When La$_2$ScAlO$_6$ (R-3, No. 148) (biaxially strained by +1.6% in the (0001) plane) is calculated with PBE0, the theoretical band gap is 6.76 eV. When RuK2Cl3Br3 (No. 160) (ε_biax = +3% in the (0001) plane, all other strains zero) is calculated with revPBE, the magnetic moment per atom is 0.22 μ_B/atom. We ran CHGNet 0.3.0 (machine-learned potential) on Ge$_2$TeSe (R3m, No. 160) (biaxially strained by -1% in the (0001) plane) and found that its average volume per atom is 25.6 Å³/atom. We ran r2SCAN on Ti3MoAl8 (Amm2) (-1.5% uniaxial strain along [100]) and found that its theoretical band gap is 0.00 eV. We ran PBE on a nanosheet of V$_2$Cl$_3$Br$_3$ (in the unit cell of Ti$_2$Cl$_3$Br$_3$) (remark: doubtful) and found that its E$_{vac}$ − E$_F$ is 5.75 eV. We ran PBE on La$_4$InSnSi$_4$ (P4/m, No. 83) and found that its bulk elastic modulus is 62 GPa. When InGa$_3$O$_6$ (R3, No. 146) is calculated with HSE06@PBE, the theoretical smallest direct gap is 3.924 eV. Experimentally, In0.5Ga1.5O3 (alloy, monoclinic beta-Ga2O3 type (dominant), C2/m) has a band gap of 4.55 eV (film). We ran PBEsol on fcc Au and found that its average volume per atom is 17.3 Å³/atom. Measurements on it find a volume of 16.88 Å³/atom (293 K, diffraction). When TaNb$_3$P$_4$ (P1, No. 1) (C2 site ordering) is calculated with PBE, the average volume per atom is 16.0 Å³/atom. We ran PBE on GeSiO4 (Ima2) and found that its theoretical band gap is 3.92 eV. When TaNbMo$_2$Ni$_{12}$ (Pmm2, No. 25) is calculated with LDA, the theoretical band gap is 0.00 eV. When BaB6 (Pm-3m) is calculated with MACE-MPA-0 (machine-learned potential), the lowest zone-centre optic mode frequency (negative when imaginary) is 186.4 cm^-1.